First-principles data

Calculations on In3NP2(11-20) surface (P3m1) (3.9 Å film) with hybrid DFT (HSE06) yield a calculated lowest direct bandgap of 2.583 eV.
With rev-vdW-DF2, we obtain for a neutral Mn vacancy in MnPS3 (C2/m) (30-atom cell, from the pure elements) an E_f of 1.48 eV.
Calculations on a (11-20) slab of magnesium cadmium selenide MgCdSe2 (P3m1) (6.5 Å film) with HSE06@PBE yield a calculated lowest direct bandgap of 2.984 eV.
With rigid-ion Morse (force field), we obtain for GeSiO4(100) surface (Pmn21) (5.5 Å film) a surface formation energy of 1.26 J/m².
Calculations on the (11-20) surface of SnSiGe2 (R3m) (4.1 Å film, hydrogen-capped) with DFT (PBE) yield a CBM depth below vacuum of 2.92 eV.
Calculations on Zr2GeSiO8 (I-4) with hybrid DFT (HSE06) yield a calculated maximum gap around the Fermi energy of 5.757 eV and a calculated HOMO-LUMO energy gap ΔEHL of 5.757 eV.
With DFT (PBEsol), we obtain for hexagonal diamond silicon(10-10) surface (16.7 Å film, hydrogen-capped) (remark: doubtful: it includes the strain energy of another functional's geometry) an excess energy per unit surface area vs. the bulk and free H2 molecules of 0.180 J/m².
With hybrid DFT (HSE06), we obtain for the (10-11) surface of Fe2O3 (R-3c) (7.8 Å film) a magnetic moment per atom of 0.80 μB/atom.
With PET-MAD-S 1.6 (machine-learned potential), we obtain for Sb4AsPS4(010) surface (Cm) (5.9 Å film) a surface formation energy of 0.48 J/m².
With PBEsol+D3, we obtain for MgZn3S2Se2 (P3m1) (remark: doubtful: it includes the strain energy of another functional's geometry) a ΔEf of -0.83 eV/atom.
With DFT (PBE), we obtain for a neutral O-site vacancy (site 2 of 2) in silicon dioxide (P6322) (36-atom cell, O-rich) (remark: doubtful) an E_f of 5.26 eV.
With DFT (PBE), we obtain for a neutral O-site vacancy (next to 3 Al and 1 Zn) in zinc gallium aluminum oxide Zn2GaAl3O8 (R-3m) (28-atom cell, from the pure elements) (remark: doubtful: it includes the strain energy of another functional's geometry) an E_f of 5.66 eV.
With MACE-MPA-0 (machine-learned potential), we obtain for TaNb3O10 (P1) a mean atomic volume of 12.7 Å³/atom.
With DFT (PBE), we obtain for PtCuAl4 intermetallic (I422) a mean atomic volume of 15.7 Å³/atom.
Measurements on bulk KMgBi (P4/nmm) find a band gap of 0.02 eV (single crystal, 5.2 K, scanning tunnelling spectroscopy). Calculations on a (100) slab of KMgBi intermetallic (P4/nmm) (4.9 Å film) with DFT (PBEsol) yield a calculated lowest direct bandgap of 0.707 eV.
With DFT (PBE), we obtain for a slab cut parallel to the (010) plane of iron tetraboride (about 8 Å thick, with P for the outermost B) a work function φ of 5.17 eV.
With DFT (r2SCAN), we obtain for a slab cut parallel to the (11-20) plane of magnesium selenide (about 8 Å thick, with Te for the outermost Se) an ionization energy of 6.34 eV.
Calculations on a Ca-for-Y substitution in lanthanum yttrium oxide (P3m1) (25% Ca) with DFT (PBEsol) yield a cell parameter a of 3.803 Å, a unit-cell parameter c of 5.891 Å, an average of the 4 shortest interatomic distances from the doping site of 2.295 Å and a relative change in volume per atom of 0.816 %.
With WC, we obtain for ilmenite-type cobalt(II) titanate(0001) surface (13.8 Å film) a work function φ of 4.70 eV.
Calculations on rocksalt cesium iodide(001) surface (11.7 Å film) with DFT (LDA) yield a surface formation energy of 0.11 J/m².
Calculations on Si2CGe(11-20) surface (R3m) (5.3 Å film) with revPBE+D3(BJ) yield an average DOS within approximately ±0.2 eV of the Fermi level of 0.485 states/eV per atom.
With PBE+D2, we obtain for a sheet of hexagonal GeSb2Te4 (R-3m) (2 layers) an ionization energy of 4.52 eV.
With DFT (PBE), we obtain for a (110) slab of titanium tin telluride TiSnTe4 (Imma) (11.4 Å film) a surface formation energy of 0.12 J/m².
Calculations on a neutral Sb-on-Te antisite (site 5 of 6) in BiSbTe2 (P3m1) (36-atom cell, from the pure elements) with PET-MAD-S 1.6 (machine-learned potential) (remark: doubtful: it relaxed to a cell whose proportions differ from the given one's by over 8%) yield an E_f of 0.85 eV.
With DFT (PBEsol), we obtain for a neutral Cu-on-Y antisite defect in yttrium gold copper antimonide Y2AuCuSb4 (P-4m2) (32-atom cell) an average DOS within approximately ±0.4 eV of the Fermi level of 0.346 states/eV per atom.
Calculations on a (0001) slab of AuAg2 intermetallic (P-3m1) (7.2 Å film) with DFT (PBE) (remark: doubtful) yield an average DOS within approximately ±0.2 eV of the Fermi level of 0.325 states/eV per atom.
In the lab, CdSe (F-43m) shows a band gap of 1.7 eV (sphalerite, 300 K, direct). With mBJ, we obtain for zincblende cadmium selenide a calculated band gap of 1.86 eV.
With DFT (r2SCAN), we obtain for PdNiGeSi(100) surface (Pmn21) (5.0 Å film) an average DOS within approximately ±0.2 eV of the Fermi level of 0.356 states/eV per atom.
With DFT (PBE), we obtain for a (100) slab of iridium nickel germanide IrNiGe2 (Pmn21) (3.6 Å film) a surface formation energy of 1.13 J/m².
With DFT (PBEsol), we obtain for a Pd-for-Pt substitution in PtHg4 intermetallic (Im-3m) (1 in 5) a cell parameter a of 6.243 Å, an average of the 8 shortest interatomic distances from the doping site of 2.694 Å and a relative change in volume per atom of -0.077 %.
Calculations on a 2D slab of lead tin oxide Pb5SnO6 (Pm) (2 layers) with rVV10 (remark: doubtful) yield an ionization energy of 3.89 eV.
With MEAM (force field), we obtain for SiC3 (P-4m2) a mean atomic volume of 7.0 Å³/atom.